zinc-blende AlP (F-43m) was studied in PBE, where its volume equals 20.9 Å³ per atom.
CoTa2 (I4/mcm) was studied in PBEsol, where its volume equals 15.0 Å³ per atom. Measurements on CoTa2 (I4/mcm) find a volume of 15.49 Å³/atom (diffraction).
HfTiCN (P4/mmm) was studied in LDA, where its volume equals 10.5 Å³ per atom.
rock salt SrO was studied in PBE, where its volume equals 17.6 Å³ per atom. As measured, SrO (Fm-3m) has a volume of 14.99 Å³/atom (diffraction).
Within LAK, α-cristobalite SiO2 (P4_12_12) (pressurized to 6 GPa) is found to have a volume of 11.5 Å³ per atom. Measurements on SiO2 (P41212) at ambient pressure find a volume of 14.35 Å³/atom (diffraction).
Within PBE, Ca3SrS4 (Pm-3m) is found to have a volume of 24.6 Å³ per atom.
Within PBE, NaTl-type ZnLi (Fd-3m) is found to have a volume of 14.2 Å³ per atom. In experiments on it, the volume is 15.14 Å³/atom (diffraction).
Within PBEsol, hcp Ti (-2.4% equibiaxial strain in (0001)) is found to have a volume of 16.3 Å³ per atom. Experiment gives unstrained Ti (P63/mmc) a volume of 17.66 Å³/atom (diffraction).
Within PET-OMAD-S (machine-learned potential), Al3Ir2Co (P-3m1) is found to have a volume of 12.8 Å³ per atom.
Heusler PbPd2Lu (Fm-3m) was studied in PBEsol, where its volume equals 18.9 Å³ per atom.
Within PET-MAD-S 1.6 (machine-learned potential), AlSc2N3 (I4/mmm) is found to have a volume of 10.4 Å³ per atom.
Pt was studied in LAK, where its volume equals 16.1 Å³ per atom. Measurements on Pt (Fm-3m) find a volume of 15.09 Å³/atom (diffraction).
BeBa2N2 (I4/mmm) was studied in r2SCAN, where its volume equals 20.4 Å³ per atom.
Within PET-OMat-S (machine-learned potential), AlCuAg2 (P3m1) is found to have a volume of 15.8 Å³ per atom.
Al4Sr (I4/mmm) was studied in MACE-MPA-0 (machine-learned potential), where its volume equals 22.1 Å³ per atom.
CuAl2-type Ta2Ni (I4/mcm) was studied in PBEsol, where its volume equals 15.2 Å³ per atom. When it is measured, the volume is 15.69 Å³/atom (diffraction).